Simulation summary

SevenNet-l3i5 (machine-learned potential) gives CoV [Pm-3m, No. 221] a volume of 12.0 Å^3/atom.

DFT-PBEsol gives Ti substituting for Ca in CaMg8Pd4 [C2/m] (1 in 4) a DOS within ~0.4 eV of EF of 0.448 states/eV per atom, an electron spin polarization in an energy window around EF of 5.68 %, a total spin moment per cell of 2.374 Bohr magnetons and a maximum site-projected spin moment of 1.635 Bohr magnetons.

PBEsol+SOC predicts that a (0001) thin film of Fe₇Ni₂ (about 7 Å thick ({111} on the underlying cubic axes)) has a net spin moment of 2.20 μ_B/atom.

r2SCAN+rVV10 predicts that substitutional Nb on the Au site (Nb_Au) in purple gold (AuAl₂) (1 in 8) (remark: doubtful: it includes the strain energy of another functional's geometry) has a substitutional energy of 3.35 eV.

PET-MAD-S 1.6 (machine-learned potential) predicts that the (100) surface of SrMgPt2Zn [I-4m2] (8.3 Å film) has a surface formation energy of 1.09 J/m².

PBEsol+SOC gives Fe₂Co₃Pt₄ [C2/m, No. 12] a DOS within ~0.2 eV of EF of 0.966 states/eV per atom, a maximum site-projected spin moment of 2.854 Bohr magnetons and a max. abs. orbital moment on a single atom of 0.070 Bohr magnetons.

BLYP predicts that substitutional Sb on the Ti site (Sb_Ti) in A15 Ti₃Ir (1 in 24) has a DOS within ~0.4 eV of EF of 1.290 states/eV per atom.

DFT-r2SCAN gives the (100) face of CeCoGe [P4/nmm, No. 129] (4.1 Å film) a DOS within ~0.2 eV of EF of 1.297 states/eV per atom, an electron spin polarization in an energy window around EF of 60.42 % and a maximum site-projected spin moment of 0.627 Bohr magnetons.

DFT (LDA) gives RaCaScSbO₆ [F-43m, No. 216] (remark: doubtful: it includes the strain energy of another functional's geometry) an E_mix (ref. Ra₂ScSbO₆ and Ca₂ScSbO₆, both Fm-3m) of 22.70 meV atom⁻¹.

DFT (LDA) gives a (110) thin film of HfAl (about 12 Å thick) a work function of 3.48 eV.

DFT-PBEsol predicts that NiPdZn10 [Imm2] has a DOS within ~0.4 eV of EF of 0.283 states/eV per atom, a max. Γ phonon freq. (computed cell) of 236.5 cm⁻¹ and an E_mix (ref. PdZn₅ and NiZn₅, both P-62m) of 1.468 meV atom⁻¹.

r2SCAN+SOC predicts that the (110) surface of Gd2AgZn [P4/mmm] (5.1 Å film) has a net spin moment of 4.04 μ_B/atom.

DFT-PBEsol predicts that the (010) face of TaSiC₂ [Cm, No. 8] (4.9 Å film) has a work function of 4.63 eV.

DFT-HSE06 predicts that a neutral S vacancy (next to 6 Ba) in Ba3SnS4 [Pmm2] (32-atom cell) (remark: doubtful: the moment doesn't fit the electron count, so bands are partly filled on this k-mesh) has a computed largest energy gap near the Fermi level of 0.685 eV, a computed E_LUMO − E_HOMO of 0.000 eV, a total spin moment per cell of 1.499 Bohr magnetons and a maximum site-projected spin moment of 0.060 Bohr magnetons.

DFT-r2SCAN gives Li₆Zn₅Sn [Immm, No. 71] a transverse acoustic velocity vT in polycrystalline form of 2.475 km s⁻¹ and a Debye temperature ΘD from the average sound velocity of 328.7 K.

WC gives CdGa2O4 [P-42m] a computed largest energy gap near the Fermi level of 1.415 eV and a computed E_LUMO − E_HOMO of 1.415 eV. When CdGa2O4 (Fd-3m) is measured, the band gap is 3.5 eV (powder, diffuse reflectance).

DFT-PBEsol predicts that substitutional Bi on the Hf site (Bi_Hf) in HfNb₄MoN₆ [R3, No. 146] (1 in 4) has a DOS within ~0.4 eV of EF of 0.232 states/eV per atom.

DFT-HSE06 predicts that Cu substituting for Rh in MgScRhZn [F-43m] (1 in 8) has a substitutional energy of 1.11 eV.

mBEEF gives the (110) face of HfTiMoNi [F-43m, No. 216] (4.4 Å film) a work function of 4.04 eV.

DFT (LDA) predicts that the (11-20) face of Ga₂Al₂P₃As [P3m1, No. 156] (7.8 Å film) has an electron affinity of 4.06 eV.

MS-B86bl gives a neutral Nb vacancy (V_Nb) (site 3 of 3) in Nb₃Mo₃CN₅ [P3m1, No. 156] (48-atom cell, from the pure elements) (remark: doubtful: it includes the strain energy of another functional's geometry) an E_f of 0.99 eV.

DFT-PBEsol gives the (100) face of ZrTi₃Ge₂ [I4mm, No. 107] (3.7 Å film) a surface formation energy of 2.16 J/m².

DFT-r2SCAN gives substitutional Ga on the Al site (Ga_Al) (next to 6 Al, 2 Pt and 6 Ru) in Ru₃PtAl₄ [Pmmm, No. 47] (1 in 16) a substitutional energy of 0.84 eV.

DFT-r2SCAN gives potassium hexabromoiridate(IV) (K₂IrBr₆) [C2/m, No. 12] a minimum interatomic distance of 2.471 Å.